Computed values

BaPtS2 (No. 63)
functional: HSE06+SOC
ni at 600 K: 1.8e+16 cm⁻³
ni at 900 K: 7.3e+17 cm⁻³

ZnGeAsP (No. 24), at a temperature of 300 K
functional: r²SCAN
median free path ℓ of the phonons that carry heat: 290 nm
median group velocity of heat-carrying phonons: 2.8 km s⁻¹
median lifetime of heat-carrying phonons: 82 ps

orthorhombic LaYbO3 (No. 62)
functional: r²SCAN
mean atomic volume: 15 Å3/atom
measured: LaYbO3 (Pna21): volume 14.65 Å³/atom (diffraction)

AgAsSeO6 (No. 149), conduction-band electrons
functional: HSE06+SOC
thermoelectric power at 600 K and a carrier density of 1e+18 cm⁻³: -466 μV K⁻¹
thermoelectric power at 600 K and a carrier density of 1e+19 cm⁻³: -271 μV K⁻¹
thermoelectric power at 600 K and a carrier density of 1e+20 cm⁻³: -105 μV K⁻¹